{"compound": "cubic Sr₂HfSnO₆", "space_group": "#225", "method": "r²SCAN", "calculated smallest direct gap [eV]": 4.902}
{"compound": "SnGe9", "space_group": "Cm", "method": "GGA-PBE", "volume [Å³/atom]": 25.1}
{"compound": "trigonal InGa₂Al₃N₆", "space_group": "#156", "system": "biaxially strained by -2.4% in the (112̄0) plane", "method": "GGA-PBEsol", "energy relative to the unstrained cell [meV/atom]": 15.15, "mean in-plane stress, positive in tension [GPa]": -8.575}
{"compound": "trigonal titanium(IV) sulfide", "space_group": "#164", "system": "biaxially strained by +3% in the (0001) plane", "method": "PBE+D3(BJ)", "energy relative to the unstrained cell [meV/atom]": 15.43, "mean in-plane stress, positive in tension [GPa]": 4.682}
{"compound": "tetragonal KNaMnF₄", "space_group": "#107", "method": "PBE0", "calculated band gap [eV]": 5.01}
{"compound": "rhombohedral GeSi₂N₄", "space_group": "#160", "method": "HSE06@PBE", "calculated band gap [eV]": 3.96}
{"compound": "L10 PtPd", "space_group": "P4/mmm", "system": "+0.75% biaxial strain in the (001) plane", "method": "GGA-PBE", "strain normal to the (001) plane [%]": -1.038}
{"compound": "Pd12Sn3Sb", "space_group": "Pmm2", "method": "r²SCAN", "density [g/cm³]": 11.31, "mean distance to the nearest neighbour [Å]": 2.786, "lattice constant a [Å]": 5.756, "lattice constant b [Å]": 9.272, "lattice constant c [Å]": 4.828, "mean distance from the Pd site to its 12 nearest neighbours [Å]": 2.838}
{"compound": "tetragonal SrAl₂PbO₆", "space_group": "#123", "system": "at 1.5 GPa", "method": "LAK", "calculated band gap [eV]": 0.00}
{"compound": "trigonal Li₃Ag₃F₅Br", "space_group": "#156", "method": "LDA", "calculated band gap [eV]": 0.00}
{"compound": "Co2RuO4", "space_group": "Imma", "system": "-1% uniaxial strain along [010]", "method": "GGA-PBE", "density of states within about 0.4 eV of the Fermi level [states/eV per atom]": 0.554, "spin polarisation near the Fermi level [%]": -13.65, "largest spin moment on one atom [μB]": 2.149, "energy relative to the unstrained cell [meV/atom]": 0.658, "uniaxial stress, positive in tension [GPa]": -2.031}
{"compound": "T′-Nd2CuO4", "space_group": "I4/mmm", "method": "GGA-PBE", "net moment [μB/atom]": 0.80}
{"compound": "rhombohedral ordered FeHf₀.₅Ti₀.₅O₃", "space_group": "#146", "system": "at 4.5 GPa", "method": "r²SCAN", "calculated band gap [eV]": 0.00}
{"compound": "ordered In₀.₅Ga₀.₅S", "system": "2D sheet", "method": "GGA-PBEsol", "remark": "doubtful", "ionization energy [eV]": 6.19}
{"compound": "rhombohedral ordered Hf₀.₄Zr₀.₄Ti₀.₂N", "space_group": "#166", "method": "PET-OMat-S (machine-learned potential)", "volume [Å³/atom]": 11.5}
{"compound": "monoclinic ordered IrNiGe₀.₅Si₁.₅", "space_group": "#6", "method": "PW91", "energy of formation [eV/atom]": -0.49}
{"compound": "ordered Ge₀.₅Sn₀.₅SSe", "system": "2D sheet, under an in-plane biaxial strain of +2.4%", "method": "HSE06", "electron affinity [eV]": 5.47}
{"compound": "ZrSiO4", "space_group": "Cmmm", "method": "LDA", "energy of formation [eV/atom]": -3.25, "experimental value": "ZrSiO4 (phase not stated): formation enthalpy -2022.1 kJ/mol (298 K)"}
{"compound": "SrO2", "space_group": "I41/amd", "method": "MACE-MPA-0 (machine-learned potential)", "volume [Å³/atom]": 20.0, "experimental value": "SrO2 (I4/mmm): volume 13.76 Å³/atom (diffraction)"}
{"compound": "CoCl2", "system": "sheet, +4% uniaxial strain along a shortest lattice vector", "method": "HSE06", "net moment [μB/atom]": 1.00}
{"compound": "rhombohedral Zr₂Si₃CGe₄", "space_group": "#160", "method": "GGA-PBEsol", "remark": "doubtful", "density of states within about 0.2 eV of the Fermi level [states/eV per atom]": 0.509}
{"compound": "wurtzite CdTe", "space_group": "P63mc", "system": "+1.5% uniaxial strain along [1-100]", "method": "PET-OMat-S+D3(BJ) (machine-learned potential)", "energy relative to the unstrained cell [meV/atom]": 0.830, "uniaxial stress, positive in tension [GPa]": 0.512}
{"compound": "monoclinic NaV₄O₈", "space_group": "#12", "method": "r²SCAN", "largest spin moment on one atom [μB]": 1.650}
{"compound": "rhombohedral ordered PbSi₁.₅Ge₂.₅", "space_group": "#160", "method": "PET-MAD-S 1.6 (machine-learned potential)", "shear modulus (Hill average) [GPa]": 29.52, "Young's modulus (Hill average) [GPa]": 75.92, "elastic constant C11 [GPa]": 101.3, "elastic constant C12 [GPa]": 35.50, "elastic constant C13 [GPa]": 36.43, "elastic constant C33 [GPa]": 112.7}